We ran DFT (r2SCAN) on Bi3Ca5O in P63/mcm and found that its E_form is -1.45 eV per atom. We ran r2SCAN+rVV10 on Bi2Tl3Cs in P-62m and found that its E_form is -0.04 eV per atom. When Sn2Cu2Ba in P4/nmm is calculated with DFT (r2SCAN), the E_form is -0.35 eV per atom. When Ba3InN in P4/mbm is calculated with DFT (r2SCAN), the E_form is -0.52 eV per atom. We ran r2SCAN+rVV10 on AgCd2InSe4 in I-42m and found that its E_form is -0.61 eV per atom. When CuAg4F5 in I4/m is calculated with DFT (r2SCAN), the E_form is -1.27 eV per atom. We ran r2SCAN+rVV10 on K2Ba8O10 in P1 and found that its E_form is -2.43 eV per atom. When BaAl11 in I41/amd is calculated with DFT (r2SCAN), the E_form is -0.07 eV per atom. When HfAs2 in Pnma is calculated with DFT (r2SCAN), the E_form is -0.84 eV per atom. When CdPb3Se4 in R-3m is calculated with DFT (r2SCAN), the E_form is -0.66 eV per atom. We ran DFT (r2SCAN) on YMnCo3B in P6/mmm and found that its E_form is -0.26 eV per atom. When Al8IrHf2 in P4/mmm is calculated with DFT (r2SCAN), the E_form is -0.55 eV per atom. When HfTl2O3 in P21/m is calculated with DFT (r2SCAN), the E_form is -2.19 eV per atom. We ran DFT (r2SCAN) on MoInO4 in Cmmm and found that its E_form is -1.96 eV per atom. We ran r2SCAN+rVV10 on γ-Nb5Si3 and found that its E_form is -0.64 eV per atom. Experimentally, Nb5Si3 (I4/mcm) has a formation enthalpy of -486 kJ/mol (298 K). We ran DFT (r2SCAN) on RhTcZr2 in Fm-3m and found that its E_form is -0.70 eV per atom. We ran DFT (r2SCAN) on chalcopyrite CuTlS2 and found that its E_form is -0.32 eV per atom. Measurements on CuTlS2 (I-42d) find a formation enthalpy of -93.59 kJ/mol (298 K, EMF with Cu4RbCl3I2 solid electrolyte). We ran DFT (r2SCAN) on V2Zr2C3 in C2/m and found that its E_form is -0.81 eV per atom. When ScAg8As7Se16 in P-1 is calculated with r2SCANh, the E_form is -0.24 eV per atom. When MoLuO4 in P-1 (nonmagnetic calculation) is calculated with r2SCAN+rVV10, the E_form is -2.88 eV per atom. We ran DFT (r2SCAN) on Ti4CO in I-4m2 and found that its E_form is -1.35 eV per atom. When ZnMg2Te3 in Cc is calculated with optB86b-vdW, the E_form is -0.71 eV per atom. We ran DFT (r2SCAN) on fergusonite NbErO4 and found that its E_form is -3.49 eV per atom. We ran DFT (r2SCAN) on BaPdF4 in I4/mcm and found that its E_form is -2.82 eV per atom.